Calculated properties

cubic TiH2 / rVV10 / volume per atom 7.3 Å3/atom; vs measured: volume = 7.25 Å³/atom (diffraction)
Cu3Au-type ScPt3 / AM05 / unit-cell parameter a 3.944 Å; vs measured: a = 3.954 Å (Cu3Au type)
CuMnO2 (space group C2/m, #12) / PBE+D3 (remark: in its own antiferromagnetic order) / magnetic moment 0.00 μB per atom
skutterudite CoAs3 / r2SCAN+D3 / polycrystalline shear modulus G 100 GPa / Young's modulus of a randomly oriented polycrystal 239 GPa / Poisson's ratio of a randomly oriented polycrystal 0.192 / elastic constant C11 282 GPa / elastic constant C12 52.9 GPa / elastic constant C13 52.9 GPa
orthorhombic Sb2S3 / r2SCANh / unit-cell parameter a 11.820 Å / unit cell dimension b 3.828 Å / c lattice constant 11.452 Å; vs measured: a = 11.299, b = 3.831, c = 11.227 Å (diffraction, on the paper's own axes)
rock salt UN / HSE06+D3 / unit-cell parameter a 4.861 Å; vs measured: a = 4.89 Å (rocksalt, 300 K)
K3SmGa3B12S12I (space group P6322, #182) / HSE06+D3 / unit-cell parameter a 12.668 Å / c lattice constant 9.225 Å; vs measured: a = 12.921, c = 9.318 Å (293 K, diffraction)
Cu2MnIn (space group Fm-3m) / optB88-vdW / volume per atom 14.8 Å3/atom; vs measured: volume = 15.02 Å³/atom (diffraction)
monoclinic InNbO4 / HSE06 / elastic constant C33 305 GPa / elastic constant C44 73.1 GPa / elastic constant C66 57.0 GPa
ε-FeSi / OFR2 / unit-cell parameter a 4.404 Å; vs measured: a = 4.495 Å
FeB-type YPt (space group Pnma) / r2SCAN / formation energy per atom -1.36 eV per atom; vs measured: formation enthalpy = -208 kJ/mol (powder, direct synthesis calorimetry at 1473 K)
Mn2ZnAs2 (space group P-3m1) / B3LYP / calculated band gap Eg 1.49 eV
Cs3As (space group P63cm, #185) / MS2 / formation energy per atom -0.30 eV per atom
Ba5In4Te4S7 (space group Imm2) / optB86b-vdW / formation energy per atom -1.38 eV per atom
D022 TaPd3 (space group I4/mmm), on the r2SCAN structure / RPA / atomization energy per atom 5.22 eV per atom
layered LiCoO2 (space group R-3m) / r2SCAN+rVV10, Reuss's bound, as under hydrostatic pressure / bulk elastic modulus 162 GPa; vs measured: bulk modulus = 149 GPa (powder, high-pressure X-ray diffraction)
Cs2HgSe2 (space group Pbam) / r2SCAN+rVV10 / calculated band gap Eg 2.26 eV; vs measured: optical gap = 3.0 eV (at an unstated temperature, by diffuse reflectance, on a powder)
C14 TiCr2 (space group P63/mmc) / r2SCAN+rVV10 / magnetic moment 0.00 μB per atom
antifluorite Li2Se / revPBE / unit-cell parameter a 6.081 Å; vs measured: a = 6.02 Å (anti-fluorite, 298 K)
NaMgF3 (space group Pnma, #62) / vdW-DF2 / calculated direct gap Eg^dir 6.71 eV
Sc2Co (space group I4/mcm) / r2SCAN+D3 (remark: in its own antiferromagnetic order) / magnetic moment 0.00 μB per atom
Ru2MnGe (space group Fm-3m, #225) / SCAN / formation energy per atom -0.39 eV per atom
CeCoIn5 (space group P4/mmm, #123) / LAK / volume per atom 25.1 Å3/atom; vs measured: volume = 22.80 Å³/atom (diffraction)
K2EuSiSe5 (space group P21/c, #14) / PBEsol / unit-cell parameter a 11.570 Å / unit cell dimension b 9.756 Å / c lattice constant 8.746 Å / angle β between lattice vectors a and c 90.53 degrees
ReB4 (space group P63/mmc, #194) / rev-vdW-DF2 / volume per atom 8.0 Å3/atom
B1 BaO / r2SCAN / static dielectric constant 58.9; vs measured: static permittivity = 34 (298 K)
P2Se5 (space group P21/c, #14) / PBEsol / unit-cell parameter a 6.890 Å / unit cell dimension b 20.024 Å / c lattice constant 5.527 Å / angle β between lattice vectors a and c 113.06 degrees
alpha-AlO(OH) / rVV10 / volume per atom 7.7 Å3/atom; vs measured: volume = 7.37 Å³/atom (diffraction)
Co2B (space group I4/mcm, #140) / LDA / formation energy per atom -0.33 eV per atom
CsCl-type CsBr, on the r2SCAN+rVV10 structure / G₀W₀@HSE06 / calculated direct gap Eg^dir 7.57 eV; vs measured: band gap = 7.3 eV (CsCl type, mostly low-temperature values)
layered LiVO2 / optB88-vdW / formation energy per atom -2.51 eV per atom
T′-phase Nd2CuO4 / rev-vdW-DF2 (remark: 4f moments left out) / m_spin(Cu) 0.05 μ_B; vs measured: ordered moment = 0.46 μB (for Cu, at a low temperature, by neutron scattering)